Computed values

According to DFT (PBEsol), NiAgPt2 (R-3m) (on the lattice of NiAgCu2) has a mean distance to the nearest neighbour of 2.513 Å and a mean distance from the Pt site to its 12 nearest neighbours of 2.609 Å.
According to revPBE+D3(BJ), sinoite (Si2N2O) (-0.5% (001) biaxial strain) has a volume of 11.4 Å³/atom. As measured, unstrained Si2N2O (Cmc21) has a volume of 11.82 Å³/atom (diffraction).
At the EAM (force field) level, MoFe (Cmmm) shows a volume of 13.7 Å³/atom.
According to DFT (PBEsol), WMo2N3 (P-3m1) (+0.8% biaxial strain in the (0001) plane) has a strain normal to the (0001) plane of -0.457 %.
At the PET-MAD-S 1.6 (machine-learned potential) level, TiNiSi2 (P4/mmm) (+2.4% uniaxial strain along [001]) shows a volume of 12.6 Å³/atom.
According to DFT-LDA, MgY2Ge2 (#127) (+3% (100) biaxial strain) has a calculated band gap of 0.00 eV.
According to revPBE, Li2NbSbO6 (#146) has a calculated band gap of 2.70 eV.
At the r2SCAN meta-GGA level, Al5PAs4 (#8) (lattice fixed to that of Ga5PAs4) shows a hole mass (harmonic mean over directions) of 0.289 m_e.
At the PET-OMat-S (machine-learned potential) level, Cr3TaCN3 (#156) shows a volume of 9.1 Å³/atom.
At the DFT (PBE) level, ScFeRh (#74) (+3% (001) biaxial strain) shows a density of states within about 0.2 eV of the Fermi level of 0.823 states/eV per atom, a spin polarisation near the Fermi level of -2.66 %, a largest spin moment on one atom of 2.330 μB, an energy relative to the unstrained cell of 14.25 meV/atom and a mean in-plane stress, positive in tension of 4.827 GPa.
At the MACE-MPA-0 (machine-learned potential) level, Nb2CSb MAX phase (P63/mmc) shows a formation energy of -0.46 eV/atom.
According to EAM (force field), CoNiCu2 (#99) has a shear modulus (Hill average) of 64.04 GPa, a Young's modulus (Hill average) of 166.2 GPa, an elastic constant C11 of 251.8 GPa, an elastic constant C12 of 53.37 GPa, an elastic constant C13 of 111.7 GPa and an elastic constant C33 of 177.6 GPa.
According to r2SCAN meta-GGA, InGa4AlSb6 (#8) ((001) plane strained biaxially by +3%, remaining dimensions unchanged) has a mean in-plane stress, positive in tension of 3.163 GPa.
At the WC level, HfZr2TiO8 (#35) shows a calculated smallest direct gap of 2.590 eV.
At the HSE06@PBE level, Ge2As2Te5 (P-3m1) (+1.6% biaxial strain in the (0001) plane) (remark: doubtful: the step to a band edge, which was taken from another method's bands, may not hold here) shows a calculated smallest direct gap of 0.565 eV.
According to rev-vdW-DF2, TiTaTe4 (#164) has a density of states within about 0.2 eV of the Fermi level of 0.620 states/eV per atom.
According to DFT (PBEsol), TaVO5 (#65) has a formation energy of -2.46 eV/atom.
According to r2SCAN meta-GGA, Pb2ZrSnO6 (#25) (-1.5% [100] uniaxial strain) has a hole mass (harmonic mean over directions) of 0.898 m_e, an energy relative to the unstrained cell of 2.385 meV/atom and a uniaxial stress, positive in tension of -3.321 GPa.
At the DFT (PBEsol) level, Ba3Zr3Sn2C2 (#115) shows a volume of 24.8 Å³/atom.
At the DFT-LDA level, Li2TaNbO6 (#225) (remark: doubtful) shows a hole mass (harmonic mean over directions) of 1.846 m_e.
According to r2SCAN+rVV10, La2CrFeO6 (#148) (remark: doubtful) has a density of states within about 0.2 eV of the Fermi level of 1.238 states/eV per atom.
According to DFT-LDA, rhombohedral CdTiO3 has a lowest optical phonon at the zone centre (negative if imaginary) of 117.0 cm⁻¹, a mean electronic relative permittivity of 5.799, a long-wavelength refractive index (mean over directions) of 2.408 and a birefringence (extraordinary less ordinary index) of -0.162.
According to DFT (PBEsol), InGa3Al2As6 (#156) (remark: doubtful: the gap is so narrow that the bands may be inverted) has a hole mass (harmonic mean over directions) of 0.129 m_e.
At the MEAM (force field) level, hexagonal close-packed Ni (+0.8% [1-100] uniaxial strain) (remark: without LO-TO splitting) shows a highest zone-center phonon frequency of 308 cm-1.